With LAK, we obtain for TiSnPb₂O₆ [P4mm, no. 99] a ΔE_f of -2.2 eV per atom.
Calculations on ZnPdMg₂ [P4/mmm, no. 123] (-0.5% [001] uniaxial strain) with DFT-PBEsol yield a lowest zone-center optical phonon frequency (negative if imaginary) of 99.08 cm-1.
Calculations on 1T-VTe2 [P-3m1] (+1% uniaxial strain along [0001]) with r²SCAN+rVV10 yield a computed band gap of 0.0 eV.
With DFT-PBEsol, we obtain for ordered In₀.₈Al₀.₂Sb [Imm2, no. 44] a unit cell dimension a of 4.572 Å, a b-axis lattice constant of 22.80 Å, a c of 6.431 Å, a theoretical density of 5.426 g/cm3, an average distance from each atom to its closest neighbor of 2.761 Å and a min. Al–1NN distance of 2.673 Å.
With HSE06@PBE, we obtain for Al₂GaN₃ [P3m1, no. 156] (P3m1 ordering, 17% unlike pairs) a computed E_g (direct) of 4.294 eV. Experimentally, Al2GaN3 (alloy, P63mc) has a band gap of 4.87 eV (film, optical transmittance and reflectance).
Calculations on ZrHfPb₂O₆ [I4mm, no. 107] ((110)-plane biaxial strain: +1%) with DFT-r2SCAN yield a mean atomic volume of 15 Å³ per atom.
Calculations on In6GaP5As2 [I4mm] with PET-OMAD-S (machine-learned potential) yield a mean atomic volume of 21 Å³ per atom.
Calculations on rutile-type SiO₂ (shear strain of +3.6% between the [001] and [100] directions) with DFT-PBEsol yield a mean clamped-ion dielectric constant of 3.514. Measurements on unstrained SiO2 (amorphous) find an electronic permittivity of 2.25.
Calculations on AlGa2P3 [Cc] with PET-OMAD-S (machine-learned potential) (remark: without LO-TO splitting) yield a highest optical phonon frequency at Γ of 428 cm-1.
Calculations on GaLuO₃ [R3c, no. 161] with MACE-MPA-0 (machine-learned potential) yield a bulk modulus B of 151 GPa.
Calculations on Sn₂Pb₄S₄TeSe [Amm2, no. 38] ((001)-plane biaxial strain: +1%) with DFT-PBE yield an electron band mass of 0.46 m0.
Calculations on 2H-WSe₂ [P6₃/mmc, no. 194] ((0001)-plane biaxial strain: +1.5%) with PBE+D3(BJ) (remark: without LO-TO splitting) yield a highest optical phonon frequency at Γ of 301 cm-1. Experimentally, unstrained WSe2 (P63/mmc) has a highest zone-centre phonon of 310 cm⁻¹ (resonant Raman scattering).
With MACE-MPA-0+D3(BJ) (machine-learned potential), we obtain for AgLi₂Cl₃ [Immm, no. 71] (remark: without LO-TO splitting) a highest optical phonon frequency at Γ of 295 cm-1.
Calculations on FeLiPO₄ [R-3, no. 148] ((0001)-plane biaxial strain: +3%) with DFT-PBE (remark: not the ground state) yield a unit cell dimension a of 5.068 Å, a c of 23.15 Å, a theoretical density of 3.053 g/cm3, an average distance from each atom to its closest neighbor of 1.675 Å, a min. Li–1NN distance of 1.818 Å and a longest Li bond length in the first coordination shell of 1.818 Å. When unstrained FeLiPO4 (olivine, Pnma) is measured, the density is 3.6 g/cm³ (theoretical (X-ray) density).
With DFT-PBEsol, we obtain for cubic SrTiO3 [Pm-3m] a G_Hill of 117.4 GPa, a modulus of elasticity (Hill average) of 290.6 GPa, an elastic stiffness constant C11 of 348.3 GPa, an elastic stiffness constant C12 of 102.9 GPa and an elastic stiffness constant C44 of 114.0 GPa. In the lab, it shows a shear modulus of 117 GPa (perovskite, isotropic aggregate), a Young's modulus of 285 GPa, a C11 of 318.1 GPa (single crystal, 293 K, ultrasonic), a C12 of 102 GPa (cubic perovskite, single crystal, 300 K, resonant ultrasound spectroscopy) and a C44 of 123.6 GPa (cubic, single crystal).
Calculations on Co3ZnC [Pm-3m] with DFT-PBEsol yield a magnetic moment of 0.2 μ_B/atom.
Calculations on Fe₄N [P-43m, no. 215] with DFT (LDA) yield an average DOS within approximately ±0.2 eV of the Fermi level of 1.063 states/eV per atom, a spin polarization ratio near the Fermi energy of -51.22 % and a max. atomic spin moment m_s of 2.280 Bohr magnetons. In experiments on Fe4N (Pm-3m), the ordered moment is 3 μB (for Fe, corner site).
With DFT-PBE, we obtain for In₂ZnSe₄ [I-4, no. 82] a lowest zone-center optical phonon frequency (negative if imaginary) of 64.87 cm-1.
With HSE06@PBE, we obtain for ordered ZnS₀.₅Se₀.₅ [R3m, no. 160] a computed E_g (direct) of 2.517 eV.
Calculations on NbScSe₄ [P-6m2, no. 187] ((0001)-plane biaxial strain: +1.2%) with optB86b-vdW yield an average DOS within approximately ±0.2 eV of the Fermi level of 1.093 states/eV per atom.
With DFT-r2SCAN, we obtain for Sn₂Ni₂La [I4/mmm, no. 139] a unit cell dimension a of 4.466 Å, a c of 10.44 Å, a theoretical density of 7.872 g/cm3, an average distance from each atom to its closest neighbor of 2.698 Å, a min. Sn–1NN distance of 2.514 Å and a longest Sn bond length in the first coordination shell of 2.514 Å. In the lab, it shows a = 4.461, c = 10.19 Å (CeAl2Ga2 type).
With DFT-PBE, we obtain for Ni₁₂Pr₂P₇ [P-6, no. 174] a mean atomic volume of 13 Å³ per atom.
Calculations on AlInO₃ [R-3c, no. 167] with DFT-PBEsol yield an elastic stiffness constant C13 of 95.45 GPa, an elastic stiffness constant C33 of 304.3 GPa, an elastic stiffness constant C44 of 93.04 GPa, a ν_VRH of 0.328, a polycrystalline longitudinal sound velocity of 6.865 km/s and a speed of sound (shear waves, polycrystal) of 3.471 km/s.
With PBE+U, we obtain for TlNiGaF6 [P-31c] a unit cell dimension a of 5.642 Å and a c of 8.973 Å.
With PET-OMat-S+D3(BJ) (machine-learned potential), we obtain for Ge5SiN8 [R-3m] a G_Hill of 186.5 GPa, a modulus of elasticity (Hill average) of 439.2 GPa, an elastic stiffness constant C11 of 514.7 GPa, an elastic stiffness constant C12 of 114.7 GPa, an elastic stiffness constant C13 of 54.45 GPa and an elastic stiffness constant C33 of 566.3 GPa.
Calculations on CrWO₄ [Cmmm, no. 65] with LAK yield a max. atomic spin moment m_s of 2.832 Bohr magnetons.
With DFT-PBE, we obtain for ordered Mg₀.₇₅Cd₀.₂₅O [C2/m, no. 12] a ΔE_f of -2.2 eV per atom.
With HSE06@PBE, we obtain for monoclinic HfO₂ (+3% [010] uniaxial strain) a computed E_g (direct) of 5.974 eV. Experimentally, unstrained HfO2 (monoclinic, P21/c) has a smallest direct gap of 5.61 eV (powder, 300 K, diffuse reflectance).
With DFT-PBE, we obtain for ZnAl2P2I2 [C2] (C2 order with 50% unlike pairs) a mean atomic volume of 29 Å³ per atom.
Calculations on Cd₆S₂SeTe₃ [Cm, no. 8] ((001)-plane biaxial strain: +2%) with PET-MAD-S 1.6 (machine-learned potential) yield an energy difference ΔE with respect to the unstrained lattice of 3.968 meV/atom and a ⟨σ_∥⟩ (tension positive) of 1.040 GPa.
Calculations on vacancy-ordered double perovskite Cs2SnCl6 [Fm-3m] (+1.6% uniaxial strain along [001]) with DFT-PBEsol (remark: doubtful) yield a direction-averaged hole mass m_h (harmonic mean) of 1.645 m0.
With DFT-PBE, we obtain for Pt₅La [P6/mmm, no. 191] (remark: doubtful: it includes the strain energy of another functional's geometry) a ΔE_f of -0.7 eV per atom.